DFT results

With DFT (PBEsol), we obtain for AlMnNb (P63/mmc) (in the ferromagnetic phase) a cell parameter a of 4.392 Å, a lattice constant c of 5.262 Å, a ρ of 6.605 g/cm³ and an average nearest-neighbor distance ⟨dNN⟩ of 2.568 Å.

Calculations on TaHfS2Se2 (C2/m) (-2.25% isotropic strain within the (100) plane) with r2SCAN+D3(BJ) yield a cell parameter a of 13.62 Å, a b of 3.451 Å, a lattice constant c of 6.010 Å, a ρ of 7.514 g/cm³, an average nearest-neighbor distance ⟨dNN⟩ of 2.514 Å and a shortest S–X distance (X in the first shell) of 2.469 Å.

When VInO4 (Cmcm) is measured, a = 5.758, b = 8.53, c = 6.587 Å (powder X-ray diffraction, on the paper's own axes). When unstrained VInO4 (phase not stated) is measured, the density is 4.61 g/cm³ (crystalline phase). Calculations on CrVO4-type VInO4 (+1% isotropic strain within the (001) plane) with HSE06 hybrid DFT yield a cell parameter a of 5.777 Å, a b of 8.668 Å, a lattice constant c of 6.609 Å, a ρ of 4.611 g/cm³, an average nearest-neighbor distance ⟨dNN⟩ of 1.770 Å and a shortest In–X distance (X in the first shell) of 2.146 Å.

In the lab, Cu3Ti2 (P4/nmm) shows a = 3.13 Å (Cu3Ti2 type). With r2SCAN meta-GGA, we obtain for Cu3Ti2 (P4/nmm) a cell parameter a of 3.118 Å, a lattice constant c of 13.93 Å, a ρ of 7.025 g/cm³, an average nearest-neighbor distance ⟨dNN⟩ of 2.569 Å, a shortest Cu–X distance (X in the first shell) of 2.529 Å and a longest Cu–X distance (X = first-shell neighbor) of 3.118 Å.

Calculations on AgGe2Te3 (C2/m) (chemically ordered, Immm) with r2SCAN meta-GGA yield a cell parameter a of 7.175 Å, a b of 12.56 Å, a lattice constant c of 4.177 Å, a ρ of 6.882 g/cm³ and an average nearest-neighbor distance ⟨dNN⟩ of 2.910 Å.

In the lab, unstrained Zr2La2O7 (Fd-3m) shows a = 10.807 Å (polycrystal, X-ray diffraction). In the lab, unstrained Zr2La2O7 (pyrochlore, Fd-3m) shows a density of 6.05 g/cm³ (ceramic, theoretical X-ray density, XRD lattice constant). Calculations on Zr2La2O7 pyrochlore (+1.2% isotropic strain within the (111) plane) with HSE06 hybrid DFT yield a cell parameter a of 10.84 Å, a ρ of 5.971 g/cm³, an average nearest-neighbor distance ⟨dNN⟩ of 2.166 Å, a shortest La–X distance (X in the first shell) of 2.330 Å, a longest La–X distance (X = first-shell neighbor) of 2.672 Å and a strain perpendicular to the (111) plane of -0.854 %.

With r2SCAN meta-GGA, we obtain for La6As2SbBi3 (C2/m) (+1% isotropic strain within the (010) plane) a cell parameter a of 20.20 Å, a b of 4.545 Å, a lattice constant c of 9.287 Å, a ρ of 6.937 g/cm³, an average nearest-neighbor distance ⟨dNN⟩ of 3.203 Å and a shortest Bi–X distance (X in the first shell) of 3.264 Å.

With HSE06 hybrid DFT, we obtain for LaBaNO (R3m) a cell parameter a of 3.790 Å, a lattice constant c of 19.01 Å, a ρ of 6.452 g/cm³, an average nearest-neighbor distance ⟨dNN⟩ of 2.599 Å, a shortest La–X distance (X in the first shell) of 2.485 Å and a longest La–X distance (X = first-shell neighbor) of 2.704 Å.

With r2SCAN+D3(BJ), we obtain for C10H8Cl2AgI2N2 (P-1) (-1.2% isotropic strain within the (001) plane) a cell parameter a of 3.986 Å, a b of 8.324 Å, a lattice constant c of 10.30 Å, a ρ of 2.905 g/cm³, an average nearest-neighbor distance ⟨dNN⟩ of 1.365 Å and a shortest Cl–X distance (X in the first shell) of 2.488 Å.

With r2SCAN meta-GGA, we obtain for ZnAu3Y4 (P4/mmm) (-1% isotropic strain within the (001) plane) a cell parameter a of 3.547 Å, a lattice constant c of 14.42 Å, a ρ of 9.262 g/cm³, an average nearest-neighbor distance ⟨dNN⟩ of 3.078 Å, a shortest Au–X distance (X in the first shell) of 3.062 Å and a longest Au–X distance (X = first-shell neighbor) of 3.665 Å.

With r2SCAN meta-GGA, we obtain for BiPbCa2O6 (R3) a cell parameter a of 5.815 Å, a lattice constant c of 15.03 Å, a ρ of 6.703 g/cm³, an average nearest-neighbor distance ⟨dNN⟩ of 2.205 Å, a shortest Pb–X distance (X in the first shell) of 2.171 Å and a longest Pb–X distance (X = first-shell neighbor) of 2.273 Å.

Calculations on ZnCoSc (Imma) (+2% isotropic strain within the (100) plane) with r2SCAN meta-GGA yield a cell parameter a of 4.916 Å, a b of 5.271 Å, a lattice constant c of 6.905 Å, a ρ of 6.284 g/cm³, an average nearest-neighbor distance ⟨dNN⟩ of 2.602 Å and a shortest Co–X distance (X in the first shell) of 2.495 Å.

With r2SCAN meta-GGA, we obtain for AlIr6Zn5 (Immm) (under uniaxial strain of -2% in the [100] direction) a cell parameter a of 4.155 Å, a b of 6.081 Å, a lattice constant c of 12.73 Å, a ρ of 15.56 g/cm³, an average nearest-neighbor distance ⟨dNN⟩ of 2.570 Å and a shortest Ir–X distance (X in the first shell) of 2.560 Å.

As measured, Mn3B4 (Immm) has a = 2.96, b = 3.032, c = 12.86 Å (diffraction, on the paper's own axes). As measured, unstrained Mn3B4 (Immm) has a density of 6.12 g/cm³. Calculations on Mn3B4 (Immm) (+1% isotropic strain within the (010) plane) with DFT (PBEsol) yield a cell parameter a of 2.947 Å, a b of 2.918 Å, a lattice constant c of 12.76 Å, a ρ of 6.300 g/cm³, an average nearest-neighbor distance ⟨dNN⟩ of 1.916 Å and a shortest B–X distance (X in the first shell) of 1.715 Å.

Calculations on Y2ScZn6Al6 (Fmmm) (+1.2% uniaxial strain along [001]) with r2SCAN meta-GGA yield a cell parameter a of 5.684 Å, a b of 10.94 Å, a lattice constant c of 17.27 Å, a ρ of 4.805 g/cm³, an average nearest-neighbor distance ⟨dNN⟩ of 2.577 Å and a shortest Y–X distance (X in the first shell) of 3.078 Å.

With HSE06 hybrid DFT, we obtain for CuSc5Se6S2 (R3m) (+1% isotropic strain within the (0001) plane) a cell parameter a of 7.825 Å, a lattice constant c of 18.89 Å, a ρ of 4.110 g/cm³, an average nearest-neighbor distance ⟨dNN⟩ of 2.517 Å, a shortest Sc–X distance (X in the first shell) of 2.455 Å and a longest Sc–X distance (X = first-shell neighbor) of 2.758 Å.